1. monoclinic double perovskite NbYSr₂O₆, under 8 GPa: HSE06 computed lowest direct band-gap energy E_dir 5.063 eV [measured: NbYSr2O6 (P21/c) at ambient pressure: band gap = 3.9 eV (powder, diffuse reflectance)]
2. Co6PtPd [Cm]: r2SCAN magnetic moment per atom 1.57 μ_B/atom
3. Cu₂Ir₄TiZr [#123], ε_biax = +2% in the (100) plane: PBEsol cell volume per atom 14.4 Å³ per atom
4. GaRuMn₂ [#123]: PBEsol+DMFT largest paramagnetic-state d-shell local moment at long times 3.253 μB, max. instantaneous d moment 3.482 μB
5. PdPtOCl2 [C2/c]: TM (remark: doubtful: it includes the strain energy of another functional's geometry) E_f -0.39 eV/atom
6. Sn₂W [#70]: SevenNet-0 (machine-learned potential) bulk modulus B0 124 GPa
7. Ga₄PAsSb₂ [#38], under 1.5 GPa: WC cell volume per atom 24.7 Å³ per atom
8. PbMgCd₄Se₄Te₂ [#25], under 3 GPa: mTASK computed lowest direct band-gap energy E_dir 2.645 eV